LDA predicts that Be3Mn (space group Pm-3m) has a net moment of 0.18 μB per atom. GGA-PBE predicts that a sheet of HfVSiGeTe8 has a net moment of 0.08 μB per atom. GGA-PBE gives vanadium(II) oxide (VO) (space group I4/mmm) (+3.6% shear strain between [110] and [001]) a net moment of 0.00 μB per atom. PBE+D3(BJ) predicts that VMoS2Se2 (space group P3m1) (+1.5% biaxial strain in the (0001) plane) has a net moment of 0.13 μB per atom. GGA-PBEsol predicts that MnZnS2 (space group Cm) (+1% biaxial strain in the (010) plane) has a net moment of 0.00 μB per atom. PBE+U gives Mn3Cu3O8 (space group R-3m) a net moment of 0.78 μB per atom. RPBE predicts that WCrO4 (space group Cmmm) (+1% uniaxial strain along [001]) has a net moment of 0.00 μB per atom. LDA gives Mn5S8 (space group C2/m) a net moment of 0.12 μB per atom. vdW-DF-cx gives barium iron tantalate (Ba2FeTaO6) (space group P4/mmm) (-3% biaxial strain in the (001) plane, other dimensions held) (remark: not the ground state) a net moment of 0.38 μB per atom. r²SCAN gives KNiF3 (space group P4/mmm) (at 1.5 GPa) a net moment of 0.00 μB per atom. Experimentally, MnNi2In (Fm-3m) has a saturation moment per atom of 1.1 μB (powder, ground-state spontaneous magnetisation). GGA-PBEsol predicts that L21 MnNi2In has a net moment of 1.06 μB per atom. HSE gives MnSbO3 (space group C2/c) (spins alternating (100) planes) a net moment of 0.00 μB per atom. GGA-PBE gives CrTaC2 (space group P4/mmm) a net moment of 0.56 μB per atom. PBE+U gives RbFeInF6 (space group Imma) a net moment of 0.00 μB per atom. As measured, Mn3Ga (I4/mmm) has a saturation moment per atom of 0.25 μB (tetragonal D0_22, approximate value). GGA-PBE gives D022 Mn3Ga (space group I4/mmm) a net moment of 0.41 μB per atom. r²SCAN gives Ti2CrMoAl12 (space group P4/mmm) (+1.5% uniaxial strain along [100]) a net moment of 0.13 μB per atom. r²SCAN gives LiSr2Mn3O6 (space group Fmmm) a net moment of 0.83 μB per atom. GGA-PBEsol gives ZrVO4 (space group Pmc21) (on the lattice of TiVO4) a net moment of 0.17 μB per atom. PW91 gives Fe2RhCo (space group P4/mmm) (+2.25% shear strain between [100] and [001]) a net moment of 2.11 μB per atom. PBE+U gives Ag4VF7 (space group Cm) a net moment of 0.17 μB per atom. LDA gives Ba2CuCl4I2 (space group I4/mmm) a net moment of 0.00 μB per atom. GGA-PBEsol gives AlInMnNi (space group P4/mmm) (+2% biaxial strain in the (001) plane) a net moment of 0.62 μB per atom. PBE+U predicts that Gd2Ni3Ga2 (space group Pmma) has a net moment of 2.08 μB per atom. r²SCAN predicts that SnFeGe (space group Ima2) (spins ferromagnetic) has a net moment of 0.64 μB per atom. PBE+U predicts that MgCo2SnO6 (space group Amm2) has a net moment of 0.00 μB per atom. HSEsol predicts that Ba2CoMoO6 (space group Fm-3m) (remark: not the ground state) has a net moment of 0.30 μB per atom. LDA gives VSeTe (space group P3m1) (on the lattice of NbSeTe) a net moment of 0.25 μB per atom. GGA-PBEsol predicts that O3-type NaCrS2 (space group R-3m) (-1% biaxial strain in the (0001) plane) has a net moment of 0.75 μB per atom. r²SCAN+rVV10 gives BiRuO3 (space group R3m) (on the lattice of BiAlO3) (remark: doubtful) a net moment of 0.20 μB per atom. GGA-PBEsol predicts that CaZnFe4O8 (space group R3m) has a net moment of 0.57 μB per atom. GGA-PBE gives cubic double perovskite barium yttrium ruthenium oxide a net moment of 0.30 μB per atom. GGA-PBEsol gives Ni3Sb (space group R-3m) (on the lattice of Ni3Ru) a net moment of 0.18 μB per atom.